DFT results

Cr3SnO8 (space group #3) by PET-OMat-S (machine-learned potential) (remark: without LO-TO splitting) -> highest phonon wavenumber at q = 0 (without LO–TO splitting) 675 1/cm
GeSiC3 (space group #44) by PET-OMat-S (machine-learned potential) (remark: without LO-TO splitting) -> highest phonon wavenumber at q = 0 (without LO–TO splitting) 1028 1/cm
Zr2BiN (space group #194) by SevenNet-0 (machine-learned potential) (remark: doubtful: it relaxed to a cell whose proportions differ from the given one's by over 8%; without LO-TO splitting) -> highest phonon wavenumber at q = 0 (without LO–TO splitting) 429 1/cm
TiSi (space group #65) by DFT (PBEsol) (remark: without LO-TO splitting) -> highest phonon wavenumber at q = 0 (without LO–TO splitting) 365 1/cm
CaZnCdSeO6 (space group #146) by DFT (PBEsol) (remark: without LO-TO splitting) -> highest phonon wavenumber at q = 0 (without LO–TO splitting) 710 1/cm
BaMn2Si2 (space group #139) by DFT (r2SCAN) (remark: doubtful: it relaxed to a cell whose proportions differ from the given one's by over 8%; without LO-TO splitting) -> highest phonon wavenumber at q = 0 (without LO–TO splitting) 283 1/cm
CoNiCuAl2 (space group P3m1) by PET-OMat-S (machine-learned potential) (remark: without LO-TO splitting) -> highest phonon wavenumber at q = 0 (without LO–TO splitting) 392 1/cm
Ti3ZrRu4 (space group #12) by DFT (PBEsol) (remark: without LO-TO splitting) -> highest phonon wavenumber at q = 0 (without LO–TO splitting) 286 1/cm
CoCuAuAgSn4 (space group Cm) by PET-OMat-S (machine-learned potential) (remark: without LO-TO splitting) -> highest phonon wavenumber at q = 0 (without LO–TO splitting) 209 1/cm
Re2SiGe (space group #4) by DFT (PBEsol) (remark: without LO-TO splitting) -> highest phonon wavenumber at q = 0 (without LO–TO splitting) 433 1/cm
MnTaNb (space group #156) by MACE-MPA-0 (machine-learned potential) (remark: without LO-TO splitting) -> highest phonon wavenumber at q = 0 (without LO–TO splitting) 201 1/cm
C6H4ClNO2 (space group #1), under 4 GPa pressure by r2SCAN+D3(BJ) (remark: without LO-TO splitting) -> highest phonon wavenumber at q = 0 (without LO–TO splitting) 3249 1/cm
Zr2Cu3AgSn4 (space group #21) by PET-OMAD-S (machine-learned potential) (remark: without LO-TO splitting) -> highest phonon wavenumber at q = 0 (without LO–TO splitting) 234 1/cm
Zr3CrAl2C2 (space group #156) by PET-OMat-S (machine-learned potential) (remark: without LO-TO splitting) -> highest phonon wavenumber at q = 0 (without LO–TO splitting) 591 1/cm
LaMnAl6 (space group #123) by DFT (LDA) (remark: without LO-TO splitting) -> highest phonon wavenumber at q = 0 (without LO–TO splitting) 412 1/cm
Ga2Al2AsSb3 (space group #5) by DFT (PBEsol) (remark: without LO-TO splitting) -> highest phonon wavenumber at q = 0 (without LO–TO splitting) 330 1/cm
CaPt2ZnSi (space group #129) by DFT (PBEsol) (remark: without LO-TO splitting) -> highest phonon wavenumber at q = 0 (without LO–TO splitting) 410 1/cm
Ni2AgCuAl6 (space group P3m1) by MACE-MPA-0 (machine-learned potential) (remark: without LO-TO splitting) -> highest phonon wavenumber at q = 0 (without LO–TO splitting) 346 1/cm
Cr2TiVN4 (space group #8) by PET-OMat-S (machine-learned potential) (remark: without LO-TO splitting) -> highest phonon wavenumber at q = 0 (without LO–TO splitting) 614 1/cm
C3H9Br2IO (space group #15) by DFT (PBEsol) (remark: without LO-TO splitting) -> highest phonon wavenumber at q = 0 (without LO–TO splitting) 3097 1/cm
CBrN (space group #44) by PET-MAD-S 1.6+D3(BJ) (machine-learned potential) (remark: without LO-TO splitting) -> highest phonon wavenumber at q = 0 (without LO–TO splitting) 2179 1/cm; vs measured: CBrN (Pmmn): highest zone-centre phonon = 2190 cm⁻¹ (polycrystal, 78 K, Raman)
Mo3Pt5 (space group P4/mmm) by DFT (PBEsol) (remark: without LO-TO splitting) -> highest phonon wavenumber at q = 0 (without LO–TO splitting) 249 1/cm
RuWMoO8 (space group #8) by MACE-MPA-0 (machine-learned potential) (remark: without LO-TO splitting) -> highest phonon wavenumber at q = 0 (without LO–TO splitting) 841 1/cm
Lu3NbO7 (space group Pnma) by MACE-MPA-0 (machine-learned potential) (remark: without LO-TO splitting) -> highest phonon wavenumber at q = 0 (without LO–TO splitting) 886 1/cm